{"compound": "cubic AlSb", "system": "+0.75% shear strain between [110] and [001]", "method": "r2SCAN meta-GGA", "calculated E_gap [eV]": 1.5, "experiment": "unstrained AlSb (sphalerite, F-43m): band gap 1.6 eV (298 K)"}
{"compound": "Cs₂Na₂Mg₄AsP₃", "space_group": "I4mm", "method": "MS2", "calculated E_gap [eV]": 1.5}
{"compound": "RuPdP", "space_group": "F4̄3m", "method": "HSE12", "calculated E_gap [eV]": 0.0}
{"compound": "ScMo₅", "space_group": "C2/m", "system": "+0.75% biaxial strain in the (001) plane", "method": "r2SCAN+SOC", "calculated E_gap [eV]": 0.0}
{"compound": "Ta₅NbC₆", "space_group": "P6̄2m", "method": "DFT (PBEsol)", "calculated E_gap [eV]": 0.0}
{"compound": "Mg₂ZrIn₅", "space_group": "C222", "method": "vdW-DF2", "calculated E_gap [eV]": 0.0}
{"compound": "CaGeAs₂O₈", "space_group": "C2/m", "method": "GW (G0W0 from HSE06)", "calculated E_gap [eV]": 6.2}
{"compound": "CsNaHgO₂", "space_group": "I4mm", "method": "AM05", "calculated E_gap [eV]": 1.5}
{"compound": "Sc3Co", "space_group": "P63/mmc", "method": "HSE06 hybrid DFT", "remark": "doubtful: it relaxed to a cell whose proportions differ from the given one's by over 8%", "calculated E_gap [eV]": 0.0}
{"compound": "RbLiWO₄", "space_group": "I4̄", "method": "EV93", "calculated E_gap [eV]": 5.4}
{"compound": "LuOsH6", "space_group": "R-3m", "method": "HSE06 hybrid DFT", "calculated E_gap [eV]": 0.0}
{"compound": "Ba₂SrCaSe₄", "space_group": "P2/m", "method": "HISS", "calculated E_gap [eV]": 3.1}
{"compound": "NaAlS₂", "space_group": "C2/c", "method": "DFT-LDA", "remark": "doubtful: it relaxed to a cell whose proportions differ from the given one's by over 8%", "calculated E_gap [eV]": 3.4}
{"compound": "HfTe2Se", "space_group": "P21/m", "method": "HSE06+D3(BJ)", "calculated E_gap [eV]": 0.0}
{"compound": "ZrMo2C", "space_group": "P63/mmc", "method": "HSE06 hybrid DFT", "calculated E_gap [eV]": 0.0}
{"compound": "CsLiCdTeSe", "space_group": "C2221", "method": "DFT-LDA", "calculated E_gap [eV]": 1.6}
{"compound": "PbCd₂SSe₂", "space_group": "P3̄m1", "method": "B3LYP", "calculated E_gap [eV]": 1.2}
{"compound": "CsKAuP", "space_group": "P2₁/m", "method": "HSE06 hybrid DFT", "calculated E_gap [eV]": 1.4}
{"compound": "YNi₂Zn₃", "space_group": "P6/mmm", "method": "DFT (PBEsol)", "calculated E_gap [eV]": 0.0}
{"compound": "MgTi₂Ir", "space_group": "Fm3̄m", "system": "on the lattice of MgSc2Ir", "method": "PBEsol+DMFT", "calculated E_gap [eV]": 0.0}
{"compound": "VNb2TaC4", "space_group": "Pmmm", "method": "HSE06 hybrid DFT", "calculated E_gap [eV]": 0.0}
{"compound": "GeSiO₄", "space_group": "P222₁", "method": "DD-PBE0", "calculated E_gap [eV]": 9.2}
{"compound": "TaCo2Al", "space_group": "Fm-3m", "system": "-2.25% uniaxial strain along [110]", "method": "HSE06 hybrid DFT", "calculated E_gap [eV]": 0.0}
{"compound": "MgGeN₂", "space_group": "P3m1", "system": "-2% uniaxial strain along [0001]", "method": "PBE0", "calculated E_gap [eV]": 2.2, "experiment": "MgGeN2 (Pna21): band gap 4.28 eV (film, optical transmittance)"}